DFT results

Experiment gives PtTe2 (1T monolayer, P-3m1) a band gap of 0.51 eV (monolayer, film, scanning tunneling spectroscopy). Calculations on a sheet of PtTe$_2$ in P6$_3$mc (1 layer) with HISS+SOC yield a calculated min. direct gap of 1.552 eV.

With DFT (r2SCAN), we obtain for a neutral potassium vacancy (V$_{\mathrm{K}}$) (14-fold site) in K$_3$Au$_3$As$_2$ in R$\bar{3}$m (32-atom cell) an average outward displacement of the defect's nearest neighbors of -0.094 angstrom and a maximum change in position of a host atom of 0.553 angstrom.

Calculations on a neutral hydrogen interstitial (H$_{\mathrm{i}}$) in HfTiGe$_2$O$_8$ in P2 (24-atom cell, from the pure elements) with DFT (r2SCAN) yield a defect formation energy of 1.15 eV.

Calculations on V substituting for P (site 1 of 5) in BeP2 in C2/c (1 in 16) with DD-RSH-CAM yield a calculated width of the largest electronic gap close to E$_F$ of 1.257 eV, a calculated energy gap between occupied and unoccupied states of 1.257 eV, a total spin magnetic moment of the cell of 4 μB and a highest spin moment of any atom of 2.746 μB.